Computed values

Compound, Symmetry, System, Functional, Result, measured
monoclinic LaInSe2, "P21, no. 4", -, r²SCAN, ΔH_f -1.6 eV/atom, -
GaSe, P63/mmc, on the lattice of GaS, GW (G0W0@r2SCAN), theoretical minimum direct band gap 3.070 eV, "unstrained GaSe (P63/mmc): smallest direct gap = 1.97 eV (powder, diffuse reflectance)"